Computed values

formula & symmetry & lab value & functional & remark & E_form [eV/atom] \\
\hline
NiAlGe & F-43m & - & GGA-PBEsol & - & -0.46 \\
Ba2Al2P2O & I4/mmm & - & r²SCAN & - & -1.28 \\
Hg2PbS3 & P-3m1, #164 & - & r²SCAN & - & -0.26 \\
C16Co2F24S8 & P-1, #2 & - & r²SCAN & doubtful: it includes the strain energy of another functional's geometry & -1.13 \\
C10H8FNO2S & P-1, #2 & - & mBEEF & doubtful: it includes the strain energy of another functional's geometry & -0.23 \\
Ti3TaSn2 & P-3m1, #164 & - & HSE & doubtful: it includes the strain energy of another functional's geometry & -0.33 \\
V3Mo5 & Im-3m & - & GGA-PBEsol & - & -0.12 \\
Pb3Cd3SSe5 & P3m1 & - & r²SCAN & - & -0.66 \\
CaTiPb2O6 & P4mm, #99 & - & WC & doubtful: it includes the strain energy of another functional's geometry & -2.04 \\
NbSn2S6 & C2/m & - & DFT-LDA & doubtful: it includes the strain energy of another functional's geometry & -0.67 \\
CoNi5In2 & I4/mmm, #139 & - & SevenNet-l3i5 (machine-learned potential) & - & -0.03 \\
Pt3Sn & Fm-3m, #225 & Pt3Sn (Pm-3m): formation enthalpy -200 kJ/mol (give or take 0.022, at 298 K, by direct calorimetry) & r²SCAN & - & -0.23 \\
Au2InSn & P4/mmm, #123 & - & r²SCAN & - & -0.01 \\
Cu3InSn3Bi & Pmm2, #25 & - & GGA-PBEsol & - & 0.12 \\
Ag3AsSe3 & R3c & formation enthalpy -101.8 kJ/mol (powder, 298 K, EMF with solid electrolyte) & r²SCAN & - & -0.14 \\
Pt6InAl & P4/mmm, #123 & - & r²SCAN+SOC & - & -0.54 \\
Pt12In2AlGa & I4/mmm & - & GGA-PBEsol & - & -0.47 \\
Ba2SnBi2 & Cmc2_1, #36 & - & GGA-PBEsol & - & -0.74 \\
Sn4Ge4SeSTe6 & P-1, #2 & - & r²SCAN & - & -0.14 \\
K2MoOCl5 & I4mm, #107 & - & WC & doubtful: it includes the strain energy of another functional's geometry & -1.74 \\
LaOs2Ge2 & I4/mmm, #139 & - & HSE & - & -0.51 \\
WCuNi6 & P4/mmm, #123 & - & GGA-PBEsol & - & -0.09 \\
C9H4ClN3S2 & P2_1/c, #14 & - & r²SCAN+D3(BJ) & - & 0.05 \\
NiAg7 & Fm-3m, #225 & - & GGA-PBEsol & - & 0.10 \\